(N2Se2S)(CF3SO3) (P21/c): calculated and measured properties

### Volume
| source | value | notes |
|---|---|---|
| measured | 15.96 Å³/atom | diffraction |
| HSE06+D3 | 15.47 Å³/atom | calculated |
| r2SCAN+rVV10 | 15.15 Å³/atom | calculated |